Q: What does DFT (PBE) give for a two-dimensional structure of RuIrCl₆ (uniaxial Δa/a_0 = +2% at fixed transverse dimensions, with a the shortest lattice vector)?
A: The net moment is 0.12 μB/atom.

Q: What does GFN1-xTB (tight binding) give for tetragonal SnCSi₁₄ in #111?
A: The elastic constant C44 is 57.84 GPa.

Task: estimate the DFT (PBE) result for InAlAsBi in P3m1 (on the lattice of InAlAsSb) (remark: without LO-TO splitting).
Answer: top optical phonon 287 cm-1

Q: What does PET-MAD-S 1.6+D3(BJ) (machine-learned potential) give for B3 ZnO (uniaxially strained by +0.8% along [111])?
A: The volume is 11.7 Å³/atom.
Experiment gives unstrained ZnO (P63mc) a volume of 11.90 Å³/atom (298 K, diffraction).

Task: estimate the PBE0@PBE result for monoclinic AlGaO₃ in #8 (under biaxial strain of -2.25% in the (100) plane, other dimensions fixed).
Answer: theoretical smallest direct gap 6.236 eV
Measurements on AlGaO3 (alloy, R-3c) find a band gap of 6.45 eV (film, XPS energy-loss onset).

Q: What does MACE-MPA-0+D3(BJ) (machine-learned potential) give for AlN in F-43m (+2% biaxial strain in the (111) plane, other dimensions held)?
A: The lowest optical phonon at the zone centre (negative if imaginary) is 592.1 cm⁻¹.

Q: What does revPBE+D3(BJ) give for rhombohedral Cd₂SeTe in #160 ((0001) in-plane biaxial strain of -1%)?
A: The volume is 30.9 Å³/atom.

Q: What does r2SCAN meta-GGA give for trigonal Al₅GaP₃As₃ in #156 ((0001) in-plane biaxial strain of -2%)?
A: The lattice constant a is 3.863 Å, the lattice constant c is 19.50 Å, the density is 3.442 g/cm³, the mean distance to the nearest neighbour is 2.379 Å, the shortest distance from Al to its first shell of neighbours is 2.366 Å and the longest distance from Al to its first shell of neighbours is 2.450 Å.